Calculated properties

GaZn₂Rh₆Hf₃ (#71), 15 GPa
functional: AM05
density of states within about 0.4 eV of the Fermi energy: 0.419 states/eV per atom

CaScTaPt2 (I-4m2)
functional: DFT (r2SCAN)
basal-plane resistivity due to electron-phonon scattering at 300 K: 32.43 uOhm cm
c-axis electron-phonon resistivity at 300 K: 29.99 uOhm cm
λ: 0.253
electron mean free path λ (300 K): 10.39 nm

Zn₄Mg₃Te₇ (#160)
functional: DFT (PBEsol)
mean atomic volume: 30.1 Å³ per atom

PbSnSi₆ (#111)
functional: DFT-LDA
remark: without LO-TO splitting
maximum zone-center phonon frequency (no LO-TO splitting): 453 cm-1

Ga₃TlO₄Cl₄ (#42)
functional: HSE06+D3(BJ)
enthalpy of formation: -1.42 eV/atom

ScLuTe₂BrCl (#25)
functional: HSE06+D3
maximum distance from Lu to its first-shell neighbors: 3.005 Å

Pb4SSe2Te (C2/m)
functional: DFT (PBEsol)
minimum optical phonon frequency ω_min at the Γ point (imaginary modes negative): 32.41 cm-1

Pd₂WTi₃ (#65), 1.5 GPa
functional: r2SCAN+SOC
mean atomic volume: 15.5 Å³ per atom

Al₃CuSc₂ (#187)
functional: DFT (PBEsol)
mass per unit volume: 3.775 g/cm3
mean NN distance: 2.669 Å
a: 4.385 Å
lattice parameter c: 6.193 Å
average distance from the Sc site to its 14 nearest neighbors: 2.986 Å

Ni₃S (#63), lattice fixed to that of Pd₃S
functional: BEEF-vdW
density of states within about 0.2 eV of the Fermi energy: 1.928 states/eV per atom

Sr2Nb2O7 (Cmc21)
functional: DFT-LDA
remark: doubtful: it includes the strain energy of another functional's geometry
enthalpy of formation: -3.22 eV/atom

HfLaP₂ (#166)
functional: PET-MAD-S 1.6 (machine-learned potential)
Voigt–Reuss–Hill shear modulus: 65.32 GPa
Young's modulus (Voigt–Reuss–Hill average): 160.4 GPa
elastic stiffness constant C11: 174.0 GPa
elastic stiffness constant C12: 43.20 GPa
elastic stiffness constant C13: 70.59 GPa
elastic stiffness constant C33: 168.7 GPa

Hf4CoSi (I422)
functional: WC
remark: doubtful: it includes the strain energy of another functional's geometry
enthalpy of formation: -0.49 eV/atom

HfSnSSe₃ (#156)
functional: r2SCAN+D3(BJ)
minimum optical phonon frequency ω_min at the Γ point (imaginary modes negative): 21.99 cm-1

ilmenite-type ZnGeO3 (R-3), +1.5% biaxial strain in the (11-20) plane
functional: DFT (PBEsol)
strain energy E_s: 4.064 meV per atom
average in-plane normal stress (+ tensile, − compressive): 4.146 GPa

Zn₄CdSe₅ (#119), lattice fixed to that of MgZn₄Se₅
functional: hybrid DFT (HSE06)
calculated lowest direct bandgap: 2.148 eV
measured: Cd0.2Zn0.8Se (alloy, zincblende, F-43m): band gap = 2.37 eV (film, 300 K, spectroscopic ellipsometry)